Q: What does RPBE give for the (001) surface of cotunnite-type SrH2 (Pnma) (14.4 Å film)?
A: The CBM depth below vacuum is 1.24 eV.

Q: What does r²SCAN give for a (11-20)-oriented Cs2O surface (#166) (4.3-Å-thick slab)?
A: The CBM depth below vacuum is 0.93 eV.
As measured, Cs2O (R-3m) has an electron affinity of 0.6 eV.

Q: What does PET-OMAD-S (machine-learned potential) give for ordered AlP0.5As0.5 (#160)?
A: The c44 is 33.56 GPa, the isotropic Poisson ratio (VRH) is 0.281, the empirically estimated Vickers hardness is 5.819 GPa, the longitudinal sound velocity v_l (polycrystalline) is 6.427 km s⁻¹, the speed of sound (shear waves, polycrystal) is 3.545 km s⁻¹ and the Debye temperature from elastic wave velocities is 422.1 K.

Q: What does PBEsol give for a (001)-oriented MoAlB MAB phase surface (7.7-Å-thick slab)?
A: The E_surf is 3.06 J m-2.

Task: estimate the HSE06@PBE result for NaNbO3 (#161).
Answer: calculated band gap 4.57 eV
Experiment gives NaNbO3 (Pbcm) an optical gap of 3.5 eV (at an unstated temperature, by electron energy-loss spectroscopy, on a polycrystal).

Task: estimate the LDA result for a (101)-oriented L10 NiFe surface (#123) (10.3-Å-thick slab) (remark: doubtful: it includes the strain energy of another functional's geometry).
Answer: E_surf 2.94 J m-2

Task: estimate the PBEsol result for the neutral Ga_i defect in Pt2Ga3 (#164) (supercell of 30 atoms, under platinum-rich conditions).
Answer: defect formation enthalpy ΔH_f 2.42 eV

Q: What does HSE06@PBE give for a nanosheet of ordered Hf0.5Zr0.5S1.5Se0.5 (#8) (2-layer stack)?
A: The CBM depth below vacuum is 4.84 eV.